Crystal	Symmetry	Method	Remark	Highest-frequency Γ mode without LO–TO splitting [cm^-1]	experimental value
T′-La2CuO4	-	PBEsol+U	without LO-TO splitting	486	La2CuO4 (Cmce): highest zone-centre phonon 684 cm⁻¹ (10 K, infrared reflectance with Kramers-Kronig analysis)
CsUO2(NO3)3	R-3c	r2SCAN	without LO-TO splitting	1572	-
CuCd(AsO4)(OH)	Pnma	r2SCAN	without LO-TO splitting	3198	-
Bi2O3	Pbcn	r2SCAN	without LO-TO splitting	584	-
ordered CaSe0.75S0.25	P4/mmm	r2SCAN+rVV10	without LO-TO splitting	269	-
ordered Sn0.25Ge0.75S	Pm	r2SCAN+rVV10	without LO-TO splitting	328	-
YCr2Si2	I4/mmm	r2SCAN	without LO-TO splitting	400	-
MnIn2F4	I4/mmm	r2SCAN+U	has imaginary modes; without LO-TO splitting	401	-
Zn2InTaN4	Pmn2_1	r2SCAN	without LO-TO splitting	815	-
BaS4O13	C2/c	r2SCAN	without LO-TO splitting	1408	-
Ba2LaO3	Immm	r2SCAN	without LO-TO splitting	331	-
LiH2C5O4	P-1	r2SCAN	without LO-TO splitting	3213	-